Calculated properties

compound	space group	system	method	remark	theoretical energy gap [eV]	lab value
ordered Sr₀.₅Ca₀.₅TaO₃	Imm2	-	LDA	-	0.00	-
GeSi₂O₆	C2	-	PBEsol	-	4.34	-
LiF	-	at 2.5 GPa	PBE	-	8.89	LiF (rock salt, Fm-3m) at ambient pressure: band gap = 13.7 eV (mostly low-temperature values)
CuInAl₄S₈	R3m	-1.5% biaxial strain in the (11-20) plane	PBE	-	1.07	-
SiO2	Pna21	+0.75% shear strain between [100] and [010]	PBE	-	5.64	unstrained SiO2 (P3221): optical gap = 9.65 eV (low-loss EELS onset)
VSi	Fm-3m	-	r²SCAN	-	0.00	-
rutile TiO₂	-	+1% uniaxial strain along [001]	HSE06	-	3.30	unstrained TiO2 (rutile, P42/mnm): band gap = 3.0 eV (bulk)
ilmenite-type MnSnO₃	-	-	r²SCAN	not the ground state	0.48	-